| Crystal | Space group | Case | Method | Remark | Result | measured |
|---|---|---|---|---|---|---|
| MgZr2Sn | No. 123 | - | revTPSS | - | N(E) within ~0.2 eV of E_F 0.809 states/eV per atom; ⟨v_F⟩ 4.010 10⁵ m/s | - |
| Na3TeO4Cl | No. 215 | - | r²SCAN | doubtful: two programs disagree under PBEsol | average electron effective mass 0.56 m0 | - |
| HfZrO4 | No. 31 | +1.5% uniaxial strain along [100] | PBEsol | without LO-TO splitting | maximum zone-center phonon frequency (no LO-TO splitting) 680 cm^-1 | - |
| CsAgBr2 | No. 166 | on the lattice of RbAgBr2 | PBEsol | - | lowest Γ-point phonon frequency excluding acoustic modes (imaginary reported as negative) 61.30 cm^-1; ⟨ε_∞⟩ 4.194; static refractive index n(0) averaged over directions 2.048; Δn (n_e − n_o) -0.096 | - |
| C49 ZrSi2 | - | -2% biaxial strain in the (001) plane | r²SCAN | - | maximum first-shell bond length around zirconium 2.918 Å; strain perpendicular to the (001) plane 1.095 % | - |
| GaInAsBi | No. 156 | - | PBEsol | - | N(E) within ~0.4 eV of E_F 0.117 states/eV per atom; Hill shear modulus 20.95 GPa; E_VRH 54.74 GPa; C11 78.19 GPa; C12 32.73 GPa; C13 29.38 GPa | - |
| Ga2AlN3 | No. 156 | at 20 GPa | BLYP | - | calculated energy band gap 3.21 eV | Ga2AlN3 (alloy, P63mc): band gap 4.09 eV (film, photoluminescence peak) |
| Cs3RbAu2AsP | No. 6 | - | PBEsol | - | directionally averaged hole effective mass (harmonic mean) 0.950 m0; Hill shear modulus 6.68 GPa; E_VRH 17.90 GPa; Poisson's ratio from the Hill-averaged bulk and shear moduli 0.340; longitudinal wave velocity of the polycrystalline aggregate 2.126 km s⁻¹ | - |
| CaS3 | No. 41 | - | PBEsol+D3 | - | directionally averaged hole effective mass (harmonic mean) 0.586 m0 | - |
| Mg2SnGeP4 | No. 82 | - | r²SCAN | - | volume 23.4 Å3/atom | - |
| Ag2CdO4 | No. 88 | - | PET-OMat-S+D3(BJ) (machine-learned potential) | - | lowest Γ-point phonon frequency excluding acoustic modes (imaginary reported as negative) 86.68 cm^-1; average lattice thermal conductivity at 300 K 6.252 W m⁻¹ K⁻¹; lattice contribution to the thermal conductivity normal to the c axis at 300 K 6.761 W m⁻¹ K⁻¹; lattice thermal conductivity κ_L along c at 300 K 5.234 W m⁻¹ K⁻¹; average κ_L at 300 K (isotopically pure) 6.309 W m⁻¹ K⁻¹ | - |
| VWTiRu | No. 216 | - | PBEsol | - | N(E) within ~0.2 eV of E_F 0.557 states/eV per atom; ⟨v_F⟩ 4.695 10⁵ m/s; Hill shear modulus 88.74 GPa; E_VRH 237.6 GPa; C11 395.6 GPa; C12 170.1 GPa | - |
| Li3ScPd4 | No. 229 | - | PET-OMAD-S (machine-learned potential) | - | bulk modulus K 90 GPa | - |
| InBNAs | No. 160 | +4.5% shear strain between [1-100] and [0001] | HISS | doubtful | calculated smallest valence-to-conduction band gap at the same k-point 0.490 eV | - |
| CoAu5 | No. 65 | - | vdW-DF-cx | not the ground state | N(E) within ~0.2 eV of E_F 0.951 states/eV per atom; spin polarization near the Fermi level -69.68 %; highest spin magnetic moment among all atomic sites 1.826 μ_B | - |
| Ag2InGaGeO6 | C2 | - | PBEsol | - | longitudinal wave velocity of the polycrystalline aggregate 4.913 km s⁻¹; v_t (polycrystal) 2.305 km s⁻¹; Debye characteristic temperature from elastic data 323.7 K | - |
| Sn2P2Te5 | No. 164 | - | LDA | - | lowest Γ-point phonon frequency excluding acoustic modes (imaginary reported as negative) -45.18 cm^-1 | - |
| BaMgS2O8 | No. 148 | +2.4% biaxial strain in the (10-10) plane | r²SCAN | - | volume 13.1 Å3/atom | - |
| Mg2CdZnO4 | No. 99 | - | MACE-MPA-0+D3(BJ) (machine-learned potential) | - | formation energy from the elements -2.08 eV per atom | - |
| Ni2Cu3 | No. 12 | - | r²SCAN | - | ρ 9.331 g cm⁻³; average distance from each atom to its closest neighbor 2.479 Å; lattice parameter a 7.837 Å; lattice constant b 3.540 Å; c 5.549 Å; β angle of the conventional unit cell 134.6 ° | - |
| wurtzite-stannite Cu2CdGeS4 | - | - | r²SCAN | - | Γ-point frequency of the computational cell's topmost phonon branch 387.7 cm^-1 | - |
| SrCaN2H | No. 2 | - | PET-OMat-S (machine-learned potential) | - | bulk modulus K 46 GPa | - |
| BaMgIn3 | I4mm | - | r²SCAN+rVV10 | - | volume 29.1 Å3/atom | - |
| CsRbC2N2 | No. 25 | - | MACE-MPA-0 (machine-learned potential) | - | volume 29.0 Å3/atom | - |